hexagonal YSeH (space group #187) by DFT-HSE06 -> calculated band gap 2.3 eV
tetragonal radium chromium sulfide (RaCrS2) (space group #129), (001) plane strained biaxially by +4.5% by DFT-r2SCAN -> magnetic moment 1.0 μB per atom
SiSe2 (space group P21/c), -1% uniaxial strain along [010] by DFT-PBEsol -> calculated band gap 1.9 eV; vs observed: unstrained SiSe2 (phase not stated): band gap 2.4 eV
Ga6Al2As5Sb3 (space group R3m) by DFT-r2SCAN -> volume 25 Å³ per atom
β-Ga2Se3 (space group #9), +3.6% [100]/[010] shear strain by DFT-PBEsol -> hole mass (harmonic mean over directions) 0.280 m_e, energy relative to the unstrained cell 2.440 meV/atom, shear stress 0.889 GPa
tetragonal Y2ZnSiN4 (space group #121) by DFT-HSE06 -> electron effective mass 0.28 electron masses
TiCo2Sn (space group P4/mmm), -0.5% biaxial strain in the (001) plane by MACE-MPA-0 (machine-learned potential) -> volume 14 Å³ per atom; vs observed: unstrained TiCo2Sn (Fm-3m): volume 14.02 Å³/atom (diffraction)
orthorhombic InGa4P2Bi3 (space group #44) by v2-sregTM -> calculated band gap 0.0 eV